DFT results

## HgZnS2 in P3m1, +1.5% uniaxial strain along [11-20]
GGA-PBEsol results
strain energy per atom: 0.851 meV per atom
axial stress under uniaxial loading (tensile positive): 0.860 GPa

## Na2CoMnO4 in P-3m1
SevenNet-0 (machine-learned potential) results
lowest zone-center optical phonon frequency (negative if imaginary): -333.9 1/cm

## Ba₃AlAs₃ in Cmce, No. 64, (001) plane strained biaxially by +4.5%
GGA-PBE results
effective mass of electrons: 0.62 m_0

## L10 TiGa in P4/mmm, No. 123, (001) plane strained biaxially by +2.4%
GGA-PBEsol results
out-of-plane strain normal to (001): -2.325 %

## face-centered cubic Pd, (001) plane strained biaxially by +1%
MS2 results
electronic density of states near the Fermi level (within about 0.2 eV): 1.921 states/eV per atom
average Fermi velocity: 3.115 10⁵ m/s

## YNi₂B₂C in I4/mmm, No. 139
PET-OMat-S (machine-learned potential) results
formation energy from the elements: -0.54 eV per atom

## zinc-blende InP in F-43m
PBE+D4 results
remark: without LO-TO splitting
highest Γ-point phonon frequency: 296 1/cm
observed: highest zone-centre phonon = 305 cm⁻¹ (zinc blende, single crystal, 300 K, Raman scattering)

## CrFe₂ in Fmmm, No. 69, (001) plane strained biaxially by +1%
GGA-PBEsol results
volume per atom: 11.0 Å3/atom

## Ag6STeI2 in C2, -0.75% uniaxial strain along [001]
GGA-PBE results
mh* (harmonic average over directions): 0.857 m_0
strain energy per atom: 0.073 meV per atom
axial stress under uniaxial loading (tensile positive): -0.122 GPa

## Hf₃Zr₃N₄ in C2/m, No. 12, +3% axial strain along [001] at fixed cross-section
PET-OMAD-S (machine-learned potential) results
strain energy per atom: 13.05 meV per atom
axial stress under uniaxial loading (tensile positive): 9.678 GPa

## Pd₆GeSi₂ in P6̄, No. 174, +2% uniaxial deformation along [0001]
GGA-PBE results
remark: doubtful: the k-mesh, or the interpolation on it, may be too coarse
electronic density of states near the Fermi level (within about 0.2 eV): 0.223 states/eV per atom

## Ni4TiGeO8 in F-43m
HSE06 results
remark: not the ground state
theoretical VBM–CBM gap: 3.68 eV